DFT results

| compound | space group | system | method | remark | result | experiment |
|---|---|---|---|---|---|---|
| KHI₂ | C2/c | - | HSE06 | - | computed minimum direct band gap 5.058 eV | - |
| ruthenium aluminide | P4₂/mmc | - | LDA | - | volume per atom 13.6 Å^3/atom | RuAl (Pm-3m): volume 13.39 Å³/atom (diffraction) |
| gamma′-trinickel aluminide | Pm-3m | (110) in-plane biaxial strain of +3.6%, no out-of-plane cell relaxation | SOGGA | - | magnetization M 0.18 μ_B/atom | unstrained Ni3Al (L12, Pm-3m): saturation moment per atom 0.0575 μB |
| InGaNAs | R3m | -3% (0001) biaxial strain | MACE-MPA-0 (machine-learned potential) | - | lowest zone-centre optic mode frequency (negative when imaginary) 33.94 1/cm | - |
| potassium indium gallium sulfide (K₂InGaS₄) | I-4 | - | HSE06 | - | average electron effective mass 0.35 m₀ | - |
| Mg₄Sn₃GeP₈ | P1 | - | DD-PBE0 | - | computed band gap Eg 2.12 eV | - |
| GaBPSb | I212121 | - | HSE06 | - | lowest zone-centre optic mode frequency (negative when imaginary) 101.3 1/cm | - |
| rubidium calcium magnesium fluoride (Rb₂CaMgF₆) | Fm-3m | - | HISS | - | computed band gap Eg 10.36 eV | - |
| intermetallic CoPdAg₂In | P3m1 | +2.4% (0001) biaxial strain | TASK | - | computed band gap Eg 0.00 eV | - |
| intermetallic Mn₂Ni₃Ag | P4/mmm | - | vdW-DF-cx | doubtful: it includes the strain energy of another functional's geometry | ΔEf 0.09 eV/atom | - |
| rock-salt barium oxide | Fm-3m | (001) in-plane biaxial strain of +2.4%, no out-of-plane cell relaxation | r2SCAN | without LO-TO splitting | maximum zone-center phonon frequency (no LO-TO splitting) 115 1/cm | unstrained BaO (Fm-3m): highest zone-centre phonon 146 cm⁻¹ (infrared TO mode) |
| intermetallic BaAl₃ | Pmmm | - | PBEsol+D3(BJ) | - | density of electronic states g(E) within roughly 0.2 eV on either side of the Fermi level 0.338 states/eV per atom | - |